Computed values

Calculations on the (110) surface plane of Mg-Pd-Au compound Mg3PdAu [Cmcm] (d_slab = 9.0 Å) with PET-OMat-S (machine-learned potential) yield a surface energy of 0.94 J/m².
Calculations on the (010) surface plane of barium magnesium fluoride [Cmc2_1] (d_slab = 7.3 Å) with DFT-HSE06 yield an electron affinity of 1.05 eV.
Calculations on a tin-on-nickel substitution (SnNi) in strontium lanthanum nickel oxide SrLaNiO4 [I4mm] (1 in every 5 substituted) with DFT-HSE06 yield a density of states within about 0.4 eV of the Fermi level of 0.028 states/eV per atom, a spin polarisation near the Fermi level of 100 %, a net spin moment of the cell of 5 μB and a largest spin moment on one atom of 1.257 μB.
Calculations on an iron-on-aluminum substitution (FeAl) (11-fold site) in Cu-Al compound Cu2Al3 [P-3m1] (1 in every 18 substituted) with DFT-PBEsol yield a density of states within about 0.4 eV of the Fermi level of 0.285 states/eV per atom, a spin polarisation near the Fermi level of -15.71 %, a net spin moment of the cell of 1.108 μB and a largest spin moment on one atom of 1.305 μB.
Calculations on IrPt [R-3m] with DFT-PBEsol yield a volume of 14.6 Å³ per atom.
Calculations on the Hf-Mn-Al compound HfMn8Al3 [P3m1] with DFT-PBEsol yield a density of states within about 0.4 eV of the Fermi level of 1.038 states/eV per atom, a spin polarisation near the Fermi level of 2.29 % and a largest spin moment on one atom of 0.877 μB.
Calculations on the Nb-W-Ru-Co compound NbWRuCo5 [Pmm2] with WC yield a density of states within about 0.4 eV of the Fermi level of 0.965 states/eV per atom.
With DFT-r2SCAN, we obtain for a cadmium-on-magnesium substitution (CdMg) in rock-salt magnesium selenide [Fm-3m] (1 in every 27 substituted) a lattice constant a of 5.483 Å, a mean distance from the doped site to its 6 nearest neighbours of 2.792 Å and a change in volume per atom of 0.536 %.
Calculations on neutral manganese on the iron site (MnFe) in manganese iron silicide MnFeSi2 [P4/mmm] (32-atom simulation cell, with respect to the elemental phases) with DFT-PBEsol yield a formation energy of 0.42 eV.
Calculations on the (100) surface of CrP [I41md] (7.5 Å film) with DFT-r2SCAN yield a magnetic moment of 0.82 μB per atom.
Calculations on a neutral vacancy on the zinc sublattice (VZn) in scandium zinc oxide Sc2Zn2O5 [P-3m1] (36 atoms per supercell) with DFT-r2SCAN yield a mean outward shift of the defect site's first shell of neighbours of 0.144 Å and a largest shift of a host atom of 0.163 Å.
With DFT-r2SCAN, we obtain for the (101) surface plane of Zr-Nb-Mn compound ZrNb4Mn5 [P4/mmm] (d_slab = 6.0 Å) a density of states within about 0.2 eV of the Fermi level of 0.664 states/eV per atom, a spin polarisation near the Fermi level of 16.36 % and a largest spin moment on one atom of 3.959 μB.
Calculations on As substituting for Si (site 2 of 2) in Mg3FeAl9Si5 [P31m] (1 in 15) with DFT-PBEsol yield a density of states within about 0.4 eV of the Fermi level of 0.263 states/eV per atom.
With DFT-r2SCAN, we obtain for the (010) surface plane of Au-Ag compound Au3Ag4 [Immm] (d_slab = 10.2 Å) a density of states within about 0.2 eV of the Fermi level of 0.271 states/eV per atom.
With r2SCAN+D3(BJ), we obtain for a mercury-on-gallium substitution (HgGa) (site 2 of 3) in ordered Ga0.375Al0.625As0.875Sb0.125 [Cm] (1 in every 6 substituted) a calculated widest gap near the Fermi level of 1.080 eV and a calculated gap between filled and empty levels of 0.000 eV.
Calculations on the (100) surface plane of strontium gallium niobium oxide Sr2GaNbO6 [I4/m] (d_slab = 8.3 Å) with DFT-r2SCAN yield a mean distance to the nearest neighbour of 2.024 Å, a distance between the film's outermost nuclei of 7.684 Å and a shortest distance between two atoms of 1.818 Å.
With PBEsol+DMFT, we obtain for neutral vanadium on the calcium site in Ca-V-Ga compound CaV2Ga4 [I4/mmm] (28 atoms per supercell) a largest lasting moment of a d shell in the paramagnet of 1.856 μB and a largest instantaneous moment of a d shell of 2.649 μB.
With r2SCAN+D3(BJ), we obtain for a neutral vacancy on the calcium sublattice (VCa) in calcium tin sulfide Ca2SnS4 [Pbam] (28 atoms per supercell) a net spin moment of the cell of 1.988 μB and a largest spin moment on one atom of 0.221 μB.
Calculations on a tellurium-on-chlorine substitution (TeCl) (site 4 of 4) in lithium copper chloride Li3CuCl4 [R3m] (1 in every 16 substituted) with PBEsol+U yield a net spin moment of the cell of 1.001 μB and a largest spin moment on one atom of 0.365 μB.
Calculations on Ga2AlN2P [Imm2] with LAK yield a calculated widest gap near the Fermi level of 0.957 eV and a calculated gap between filled and empty levels of 0.957 eV.
Calculations on the (100) surface plane of Y-Co-Ga compound YCo2Ga2 [P4/nmm] (d_slab = 4.0 Å) with DFT-HSE06 yield a calculated band gap of 0.00 eV.
Calculations on Zr2AgAl [P4/mmm] with vdW-DF3-opt1 yield a density of states within about 0.4 eV of the Fermi level of 0.782 states/eV per atom.
Calculations on In substituting for Sr in Sr2SnO4 [Cmce] (1 in 8) with TPSSh yield a calculated widest gap near the Fermi level of 1.750 eV, a calculated gap between filled and empty levels of 0.659 eV, a net spin moment of the cell of 0.988 μB and a largest spin moment on one atom of 0.354 μB. When undoped Sr2SnO4 (Cmce) is measured, the optical gap is 4.6 eV (roughly, at an unstated temperature, by optical absorption).
Calculations on the (11-20) surface of RbTlI2 [R3m] (7.4 Å film) with HISS yield a calculated smallest direct gap of 3.713 eV.
Calculations on the Ba-Ag-Pd-Zn compound BaAgPdZn2 [F222] with DFT-r2SCAN yield a density of 7.271 g/cm³, a mean distance to the nearest neighbour of 2.781 Å, a mean distance from Ag to its 4 nearest neighbours of 2.616 Å and a mean distance from Pd to its 4 nearest neighbours of 2.616 Å.
With AM05, we obtain for a boron-on-nitrogen substitution (BN) (next to 3 Hf and 3 Zr) in hafnium zirconium niobium nitride HfZrNbN2 [R3m] (doped with 12.5% boron) a density of states within about 0.4 eV of the Fermi level of 0.386 states/eV per atom.
With r2SCAN+D3(BJ), we obtain for the (100) surface plane of ordered GaP0.6Sb0.4 [Imm2] (d_slab = 8.1 Å) an electron affinity of 3.98 eV.
Calculations on a sulfur-on-iodine substitution (SI) (site 2 of 3) in ordered TiBr0.5I2.5 [Amm2] (1 in every 20 substituted) with r2SCAN+D3(BJ) (remark: doubtful: the cells may differ in a second way, such as a distortion that only some of them made, so their differences needn't come from the stated change) yield a substitution energy of -0.44 eV.
With rVV10, we obtain for a tantalum-on-vanadium substitution (Ta_V) (site 2 of 2) in ordered MoVS1.5Se2.5 [Pm] (1 in every 4 substituted) a substitution energy of -0.35 eV.
With DFT-HSE06, we obtain for the (010) surface plane of titanium selenide Ti3Se [Cmcm] (d_slab = 14.1 Å) a calculated band gap of 0.00 eV.
With vdW-DF-C09, we obtain for neutral germanium on the nickel site (GeNi) in lanthanum nickel ruthenium germanide LaNiRuGe2 [I-4m2] (25 atoms per supercell) a density of states within about 0.4 eV of the Fermi level of 0.695 states/eV per atom.
With DFT-PBEsol, we obtain for the Rh-Cu-Al compound Rh2CuAl3 [P4/mmm] a bulk modulus of 181 GPa.